First-principles data

compound; symmetry; system; theory; remark; theoretical energy gap [eV]; observed
Si2H2Cl4; P21/c; +1.5% uniaxial strain along [001], other dimensions held; r²SCAN+rVV10; -; 5.0; -
CaNaAuGeS4; C2, No. 5; -; PBEsol; -; 1.5; -
CsCl-type RhIn; -; (110)-plane biaxial strain: +1%; LDA; -; 0.0; -
C9H5N; P-1, No. 2; -; HSE06+D3(BJ); -; 3.8; -
Pb3MoO6; C2/m, No. 12; -; HSE06; -; 2.0; -
Hf3Pd2Ni2P4; Pm; -; PBEsol+DMFT; -; 0.0; -
Cu2HgTiS4; I-42m, No. 121; +0.75% uniaxial strain parallel to [100]; HSE06; -; 1.3; -
LaFe2Si; P6_3/mmc, No. 194; -; r2SCAN; -; 0.0; -
InAl3P3N; Pmm2; -; rev-vdW-DF2; -; 0.9; -
BiNb2Te3; P-3m1; on the lattice of BiSb2Te3; PBEsol; -; 0.0; -
RbCrI3; C2/m, No. 12; -; mBJ; -; 1.2; -
Ni2CuAl4; R3m, No. 160; -; r²SCAN+rVV10; -; 0.0; -
TiNbRh6In4; Fmmm, No. 69; -; PBEsol; doubtful: it relaxed to a cell whose proportions differ from the given one's by over 8%; 0.0; -
Cs2TaOCl5; I4mm; -; LDA; -; 2.4; -
Sr3Ta2TiO9; P-3m1, No. 164; -1.6% uniaxial strain parallel to [11-20]; r²SCAN+D3(BJ); -; 0.0; -
InGaSSe; P6_3mc, No. 186; -; BEEF-vdW; -; 0.8; -
Ag3P11; Cm; -1% biaxial strain in the (100) plane; PBEsol; -; 0.6; -
GaBP2; P3m1; -1.6% biaxial strain in the (11-20) plane; M08-HX; -; 2.6; -
YOI; R-3m, No. 166; -; HSE06+D3(BJ); -; 3.2; -
TiSiGe; Amm2, No. 38; (010)-plane biaxial strain: +0.75%; HISS; -; 0.0; -
ordered Hf0.5Ti0.5O2; Pc, No. 7; -; PBEsol; -; 2.9; Hf0.5Ti0.5O2 (orthorhombic, Pbcn): optical gap 3.42 eV (nanostructure, nanocrystalline sputtered film, allowed indirect transition, optical transmission)
TiNbSn2As2; P4mm, No. 99; (001)-plane biaxial strain: +4.5%; AM05; -; 0.0; -
InCuS; R-3m, No. 166; -; vdW-DF-cx; -; 0.0; -
omega-Ti; -; -; rVV10; -; 0.0; Ti (P63/mmc): band gap 0 eV (a metal, no gap)